1. C12Cl8N4S2 (space group C2/m), under 1 GPa pressure: r2SCAN+rVV10 calculated minimum vertical band gap 0.171 eV
2. NaF5 (space group I41/amd), under 10 GPa pressure: GW (G0W0 from r2SCAN) calculated minimum vertical band gap 2.111 eV, median ħω of optical transitions 2.443 eV
3. AgBC4As4 (space group P-43m): HSE03 calculated minimum vertical band gap 3.383 eV, harmonic mean of the directional hole effective masses 2.285 m₀, median ħω of optical transitions 4.737 eV
4. GeSe2 (space group P41212), under +3% shear between [100] and [001]: SCAN calculated minimum vertical band gap 1.775 eV [experiment: unstrained GeSe2 (P21/c): band gap 2.5 eV (crystalline)]
5. CdHg3S4 (space group R3m), under uniaxial strain of +1.2% in the [11-20] direction: GAM (remark: doubtful: the gap is so narrow that the bands may be crossed or inverted) calculated minimum vertical band gap 0.056 eV
6. Hg3Zn2Te5 (space group Cm): r2SCAN calculated minimum vertical band gap 0.333 eV
7. Se (space group C2/c), under 2 GPa pressure: HSEsol calculated minimum vertical band gap 1.016 eV [experiment: Se (P3221) at ambient pressure: smallest direct gap 1.95 eV (at an unstated temperature)]
8. LaCuO3 (space group Ama2): r2SCAN0 calculated minimum vertical band gap 3.495 eV
9. MgPbSSe (space group R3m), under uniaxial strain of -1.2% in the [0001] direction: HSE06@PBE calculated minimum vertical band gap 1.602 eV
10. MoSe2 (space group P-6m2), under 2 GPa pressure: AK13 calculated minimum vertical band gap 1.455 eV [experiment: MoSe2 (P63/mmc) at ambient pressure: smallest direct gap 1.55 eV (single crystal, 300 K, A exciton transition energy, exciton binding not added, piezoreflectance)]
11. Pb2ScNbO6 (space group C2/m): r2SCAN calculated minimum vertical band gap 2.846 eV [experiment: Pb2ScNbO6 (alloy, Pm-3m): band gap 3.2 eV (optical absorption edge)]
12. Sc6S2OSe6 (space group Imm2), -1.2% biaxial strain in the (001) plane: r2SCAN calculated minimum vertical band gap 2.623 eV